Calculated properties

Compound  Symmetry  Case  experimental value  Functional  Remark  Result
(31$\bar{1}$)-oriented Cu$_{4}$Ni$_{3}$Zn surface  C2/m  -  -  r²SCAN  on (31−1), next to Cu and Ni  E$_{FS}$(H$_{2}$ dissociation, adjacent fragments, r²SCAN) -1.24 eV
PdSn$_{2}$  Pnnm  -  PdSn2 (I41/acd): formation enthalpy -150 kJ/mol (at 300 K, by direct drop calorimetry)  r²SCAN  -  ΔE$_{f}$ -0.30 eV/atom
Sb$_{4}$V$_{5}$  I4/m  -  -  r²SCAN  -  ΔE$_{f}$ -0.21 eV/atom
O$_{5}$SbV  C2/c  -  -  r2SCANh  -  cell volume per atom 14.3 Å³/atom
CaAl4O7  C2/c  -  -  r²SCAN  -  high-frequency dielectric constant ε$_{∞}$ (r2SCAN) 2.68
As$_{2}$Ca$_{2}$Cd  Cm  -  -  r2SCAN+rVV10  -  shear elastic modulus 34 GPa; tensile modulus 85 GPa
tetradymite (Bi$_{2}$STe$_{2}$)  R$\bar{3}$m  -  band gap 0.22 eV (polycrystal, from the Seebeck coefficient against temperature)  HSE  -  theoretical minimum direct energy gap 0.63 eV
In3GaO6  R-3  -  -  r2SCAN+rVV10  -  cell volume per atom 12.1 Å³/atom
Rb3GeTe3  C2/c  (31-1) surface  -  r2SCAN+rVV10  may be polar  surface energy σ 0.36 J m-2
(102)-oriented Mn$_{2}$RuV$_{3}$ surface  P4/mmm  -  -  r²SCAN  -  electron work function 4.17 eV
ordered Hf$_{0.2}$Zr$_{0.8}$N  I4/m  interstitial Zn atom  -  r²SCAN  with one N atom pushed out of its site  intercalation voltage for one added Zn atom -3.76 V; ΔV$_{rel}$(Zn_i) 22.4 Å^3
CoFe$_{6}$Ge  R$\bar{3}$m  -  -  r²SCAN  48% if the elements aren't told apart  proportion of the equilibrium particle surface occupied by the dominant facet type 25 %
CdLaNi  P$\bar{6}$2m  -  -  r²SCAN  -  magnetic moment 0.00 Bohr magnetons per atom
Hf2Co2Ga  P4/mbm  -  -  r²SCAN  -  spin polarization P of the electric current (P < 0 for minority spin) 0.00 %; minimum plasma frequency over all directions 2.45 eV; ω$_{p}$ (maximum over directions) 3.65 eV; ρλ 18.4 10⁻¹⁶ Ω m²; best-axis resistivity scaling figure of merit ρ$_{0}$ × λ 13.6 10⁻¹⁶ Ω m²; resistivity × electron MFP, worst axis 22.5 10⁻¹⁶ Ω m²
(101)-oriented Ta$_{6}$TiW$_{5}$ surface  Immm  -  -  r2SCAN+rVV10  -  electron work function 4.10 eV
Ge4Te3S  P2/c  (100) surface  -  r2SCAN+rVV10  -  surface energy σ 0.35 J m-2